Crystal & Space group & Case & Method & Remark & Result & observed \\
\hline
Al1 Ni1 S2 & I$\bar{4}$2d, #122 & Pt substituting for Ni, Pt doping level: 25% & r²SCAN & - & net spin moment of the cell 4 μB & - \\
Fe4 Ge2 Zr1 & P4$_2$/mnm, #136 & - & PBEsol & - & density of states within about 0.4 eV of the Fermi level 0.931 states/eV per atom; spin polarisation near the Fermi level -0.05 %; shear modulus (Hill average) 91.91 GPa; Young's modulus (Hill average) 238.9 GPa; elastic constant C11 267.8 GPa; elastic constant C12 167.2 GPa & - \\
I4 Mo1 O1 Tl1 & P1, #1 & neutral I on the Tl site, 28-atom supercell, referenced to the pure elements & N12 & not the ground state; doubtful: it includes the strain energy of another functional's geometry & defect formation energy 1.91 eV & - \\
(10$\bar{1}$0) Ag3 Au2 Y3 surface & P$\bar{6}$2m, #189 & 6.4 Å slab & r²SCAN & - & surface energy 1.38 J/m² & - \\
Pt3 Yb1 & Pm$\bar{3}$m, #221 & - & PET-OMat-S (machine-learned potential) & - & bulk modulus 175 GPa & - \\
Al13 Ga9 Sr6 Zn2 & P1, #1 & dopants on nearby sites & HSE06 & doubtful: it includes the strain energy of another functional's geometry & interaction energy of the pair (negative for attraction) -0.040 eV & - \\
Nb1 Si4 Ti2 V1 & Pmmm, #47 & Pb substituting for Ti (next to 4 Nb and 8 Si), Pb doping level: 12.5% & HSE06 & - & density of states within about 0.4 eV of the Fermi level 0.373 states/eV per atom & - \\
(110) Fe3 Ni1 Pt2 surface & P4/mmm, #123 & 7.5 Å slab & LDA & - & density of states within about 0.2 eV of the Fermi level 1.080 states/eV per atom; spin polarisation near the Fermi level -60.23 %; largest spin moment on one atom 3.067 μB & - \\
Mg6RhAg2 & P-3m1 & - & r²SCAN & - & lattice constant a 4.667 Å; lattice constant c 8.748 Å; density 4.673 g/cm³; mean distance to the nearest neighbour 2.740 Å; shortest distance between two atoms 2.619 Å & - \\
F6 Li2 Nb1 & P$\bar{3}$1m, #162 & - & PBEsol & - & volume 10.8 Å³ per atom & volume = 10.95 Å³/atom (diffraction) \\
B1 Ga4 In2 P7 & Cm, #8 & neutral Ga on the In site (site 1 of 2), 28-atom supercell, referenced to the pure elements & HSE06 & doubtful: it includes the strain energy of another functional's geometry & defect formation energy -0.51 eV & - \\
(001) MnP-type nickel monosilicide surface & Pnma, #62 & 5.5 Å slab & vdW-DF2 & - & surface energy 1.30 J/m² & - \\
Al3 Fe2 Mn1 & P2/m, #10 & - & PET-OMat-S (machine-learned potential) & - & volume 12.2 Å³ per atom & - \\
BaIrP & P213 & neutral Ba vacancy, 48-atom cell & r²SCAN & - & mean outward shift of the defect site's first shell of neighbours -0.037 Å; largest shift of a host atom 0.136 Å & - \\
Ag4 Cu1 & I4/mmm, #139 & neutral Ag on the Cu site, calculated in a cell of 25 atoms & r²SCAN & - & density of states within about 0.4 eV of the Fermi level 0.249 states/eV per atom & - \\
Al3 Ga2 Ir1 Sc3 & - & thin (10$\bar{1}$0)-oriented layer, ~12 Å thick, indexed on the ordered crystal's axes, outermost Ga replaced by In & PBEsol & - & mean distance to the nearest neighbour 2.640 Å; height between the outermost atoms 10.54 Å; distance from a replaced site to the nearest atom of the rest of the film 2.733 Å & - \\